Y3NbO7 [Cmmm], at 20 GPa by PET-MAD-S 1.6 (machine-learned potential) -> V/N 12.1 Å^3/atom
cubic perovskite LaNiO3, at 3 GPa by WC -> V/N 10.7 Å^3/atom; vs measured: LaNiO3 (R-3c) at ambient pressure: volume 11.25 Å³/atom (diffraction)
NbMoS2Se2 [P3m1], -3.6% biaxial strain in the (0001) plane by DFT-PBE -> DOS within ~0.2 eV of EF 0.480 states/eV per atom
IrRu7Ge2Si6 [Pm] by DFT-PBE -> average nearest-neighbor distance at the 10-coordinate Ru site 2.674 Å
Sn4PbGe3 [P3m1] by SevenNet-l3i5 (machine-learned potential) -> C44 9.08 GPa
Y3Sc2AlN6 [Cm] by PET-MAD-S 1.6 (machine-learned potential) -> GH 108.9 GPa, VRH Young's modulus 263.2 GPa
ordered NiGe0.5Si0.5 [Pmc21], -0.5% biaxial strain in the (100) plane by DFT-PBE -> calculated energy band gap 0.00 eV
Mn2PbSb3O8 [Ama2] by PBE+U -> total magnetic moment per atom 0.00 Bohr magnetons per atom
ordered Sc0.5In0.5N [C2/c] by WC -> direction-averaged hole mass mh (harmonic mean) 0.685 m0, ΔE relative to the C2/m configuration -2.493 meV per atom
CaTiO3 [Pm-3m], on the lattice of CaZrO3 by PBE0 -> calculated direct band gap 4.020 eV; vs measured: unstrained CaTiO3 (orthorhombic perovskite, Pnma): smallest direct gap 3.5 eV (Gamma-Gamma, approximate)
InGa2AlO6 [Cm], +1% biaxial strain in the (001) plane by DFT-PBE -> E_strain 1.919 meV per atom, average in-plane stress (tensile positive) 2.918 GPa
In5P2As3 [Imm2], +1% biaxial strain in the (010) plane by GFN1-xTB (tight binding) -> frequency of the lowest Γ-point optical mode (negative values denote imaginary frequencies) 20.08 cm^-1
ordered Sn0.75Ge0.25O2 [P2] by revPBE (remark: doubtful) -> direction-averaged hole mass mh (harmonic mean) 2.522 m0
BeZnSeTe [P3m1] by DFT-PBEsol -> frequency of the lowest Γ-point optical mode (negative values denote imaginary frequencies) 61.63 cm^-1
AuBr [I41/amd], at 6 GPa by DFT-HSE06 -> calculated energy band gap 1.23 eV
Ti3Ir3Ge2Si [P3] by DFT-r2SCAN -> calculated energy band gap 0.00 eV
Li2Ag4PtNi [R-3m] by PET-OMat-S (machine-learned potential) -> B0 88 GPa
ordered Mg0.25Zn0.75O [P3m1], -1% biaxial strain in the (0001) plane by rigid-ion Morse (force field) -> V/N 11.7 Å^3/atom
BaSrTi2O6 [P4mm] by SevenNet-0+D3(BJ) (machine-learned potential) -> V/N 12.5 Å^3/atom
InCd3 [Pm-3m] by DFT-PBEsol -> B0 57 GPa
CsCl-type TiRh by vdW-DF-C09 -> V/N 14.6 Å^3/atom; vs measured: TiRh (P4/mmm): volume 14.60 Å³/atom (diffraction)
CrOBr, two-dimensional crystal, -3% biaxial strain in its plane by DFT-PBEsol -> average nearest-neighbor distance 2.092 Å, separation of the outermost nuclei along the surface normal 5.451 Å, d_min(Br–first shell) 2.441 Å, maximum distance from Br to its first-shell neighbors 2.441 Å
HfZr2TiO8 [Pmm2], at 10 GPa by DFT (LDA) -> calculated energy band gap 2.77 eV
ordered ZrGe0.75Sn0.25 [P3m1] by PET-MAD-S 1.6 (machine-learned potential) -> V/N 22.2 Å^3/atom